Calculated properties

| Compound | Symmetry | Case | lab value | Method | V/N [Å³ per atom] |
|---|---|---|---|---|---|
| Tl2HgTiTe4 | I-42m | - | - | r²SCAN+rVV10 | 32 |
| CsCo2S4 | I4/m | - | - | r²SCAN | 25 |
| Cs2BaSrSb2 | P4/nmm | - | - | r²SCAN+rVV10 | 49 |
| CaPb2TeO6 | R-3 | - | - | HSE | 14 |
| Sr2InTaO6 | Fm-3m | - | volume 13.84 Å³/atom (diffraction) | GGA-PBE | 14 |
| Y2Rh3PtSi4 | Ibam | - | - | r²SCAN | 16 |
| Hg9Te5 | P3m1 | - | - | r²SCAN | 33 |
| KMn2Se3 | C2/m | - | - | r²SCAN+rVV10 | 28 |
| Ba2Ce2O5 | Pbam | - | - | r²SCAN+U | 20 |
| MoMnP2 | P6_3/mmc | without spin polarization | - | r²SCAN | 13 |
| Mn2NiAu2 | I4/mmm | - | - | r²SCAN | 15 |
| Ta5S8 | P2/m | no spin | - | r²SCAN+rVV10 | 18 |
| Mn2Co4SnSb | I4_1/amd | - | - | GGA-PBE | 14 |
| NaAuTe2 | P4/mbm | - | - | r²SCAN+rVV10 | 29 |
| TlCuBr4 | P4/m | - | - | r²SCAN | 34 |
| Na2PdPtH6 | Fm-3m | - | - | HSE | 10 |
| Sc2RhIn8 | P4/mmm | - | - | r²SCAN | 22 |
| LiInSiTe4 | I-4 | - | - | r²SCAN+rVV10 | 32 |
| LiZn4Sb3 | R-3m | - | - | GGA-PBE | 24 |
| Rh2Sb3P3 | R-3 | - | - | r²SCAN | 21 |
| CoPtO3 | Cmmm | - | - | r²SCAN+U | 11 |
| Cr3Si-type Zr3Pb | - | - | - | r²SCAN | 23 |
| ThPt2Ge2 | P4/nmm | - | - | r²SCAN | 19 |
| NaFe2As2 | I4/mmm | - | - | GGA-PBE | 18 |